DFT results

## B2 RuAl in Pm-3m, -3% uniaxial strain along [111]
rev-vdW-DF2 results
remark: without LO-TO splitting
highest Γ-point phonon frequency: 355 cm-1

## LuWN3 in Pm
GGA-PBEsol results
remark: without LO-TO splitting
highest Γ-point phonon frequency: 910 cm-1

## BeZn2STe2 in No. 186
MACE-MPA-0 (machine-learned potential) results
remark: without LO-TO splitting
highest Γ-point phonon frequency: 472 cm-1

## KGaSe2 in No. 15, +0.8% (001) biaxial strain
r²SCAN results
remark: without LO-TO splitting
highest Γ-point phonon frequency: 285 cm-1

## WO2 in No. 160
LDA results
remark: without LO-TO splitting
highest Γ-point phonon frequency: 736 cm-1

## V7Cr in I4/mmm
PET-MAD-S 1.6 (machine-learned potential) results
remark: without LO-TO splitting
highest Γ-point phonon frequency: 260 cm-1

## InSiTe3 in P-31m, -2.4% uniaxial strain along [1-100]
rVV10 results
remark: without LO-TO splitting
highest Γ-point phonon frequency: 455 cm-1

## BaLiCu2 in No. 160
HSE results
remark: without LO-TO splitting
highest Γ-point phonon frequency: 318 cm-1

## HfW3Se7Te in P3m1
rVV10 results
remark: without LO-TO splitting
highest Γ-point phonon frequency: 274 cm-1

## TiCuAl6 in Fm-3m
EAM (force field) results
remark: without LO-TO splitting
highest Γ-point phonon frequency: 323 cm-1

## TiMg in No. 129
HISS results
remark: without LO-TO splitting
highest Γ-point phonon frequency: 311 cm-1

## Au2TiSe3 in No. 44
MACE-MPA-0 (machine-learned potential) results
remark: without LO-TO splitting
highest Γ-point phonon frequency: 270 cm-1

## BaInGeH in No. 156, constrained to the SrInGeH lattice
GGA-PBEsol results
remark: doubtful: two programs disagree under PBEsol; without LO-TO splitting
highest Γ-point phonon frequency: 992 cm-1

## Cr2O in P-3m1
r²SCAN results
remark: not the ground state; doubtful; without LO-TO splitting
highest Γ-point phonon frequency: 419 cm-1

## YPd2Ag4 in No. 139
GGA-PBEsol results
remark: without LO-TO splitting
highest Γ-point phonon frequency: 239 cm-1

## YScB4 in No. 191
GGA-PBEsol results
remark: without LO-TO splitting
highest Γ-point phonon frequency: 725 cm-1

## VZrCN in No. 166
GGA-PBEsol results
remark: without LO-TO splitting
highest Γ-point phonon frequency: 645 cm-1

## RhAlBr6 in No. 5, constrained to the RhAlCl6 lattice
HSE06+D3 results
remark: without LO-TO splitting
highest Γ-point phonon frequency: 355 cm-1

## In2Te5 in No. 87
r²SCAN results
remark: without LO-TO splitting
highest Γ-point phonon frequency: 191 cm-1

## Zr3S2Se4 in No. 164, +2% (0001) biaxial strain
r²SCAN+D3(BJ) results
remark: without LO-TO splitting
highest Γ-point phonon frequency: 312 cm-1

## LiMgPtBi in F-43m
r²SCAN results
remark: without LO-TO splitting
highest Γ-point phonon frequency: 290 cm-1

## Pt2B in No. 194, strained +1.12% in shear between [0001] and [11-20]
r²SCAN results
remark: without LO-TO splitting
highest Γ-point phonon frequency: 517 cm-1

## LaNbO4 in P2/c, on the lattice of LuNbO4
r²SCAN+D3(BJ)-ATM results
remark: without LO-TO splitting
highest Γ-point phonon frequency: 862 cm-1
measured: unstrained LaNbO4 (monoclinic fergusonite, C2/c): highest zone-centre phonon = 803.4 cm⁻¹ (powder, 300 K, Raman spectroscopy)

## AgLi2AsS4 in I-42m
GGA-PBEsol results
remark: without LO-TO splitting
highest Γ-point phonon frequency: 403 cm-1

## BaSrAgBi in F-43m, at 6 GPa
GAM results
remark: without LO-TO splitting
highest Γ-point phonon frequency: 123 cm-1

## ordered Zr0.5Ti0.5Se2 in No. 12
rVV10 results
remark: without LO-TO splitting
highest Γ-point phonon frequency: 257 cm-1

## Pd5In in No. 155
PET-MAD-S 1.6 (machine-learned potential) results
remark: without LO-TO splitting
highest Γ-point phonon frequency: 199 cm-1

## ZrCuIn in No. 216
LDA results
remark: without LO-TO splitting
highest Γ-point phonon frequency: 224 cm-1

## Sc2Te in I4/mmm, -3% biaxial strain in the (001) plane
GGA-PBEsol results
remark: without LO-TO splitting
highest Γ-point phonon frequency: 308 cm-1

## ordered Mg0.4Zn0.6S0.8Te0.2 in No. 160, biaxially strained by +1.5% in the (0001) plane, cell otherwise fixed
r²SCAN results
remark: without LO-TO splitting
highest Γ-point phonon frequency: 389 cm-1

## ordered Cd0.5Hg0.5S0.5Te0.5 in No. 25, biaxially strained by +1.6% in the (001) plane, cell otherwise fixed
GAM results
remark: without LO-TO splitting
highest Γ-point phonon frequency: 215 cm-1

## OsGe in No. 198
HISS results
remark: without LO-TO splitting
highest Γ-point phonon frequency: 327 cm-1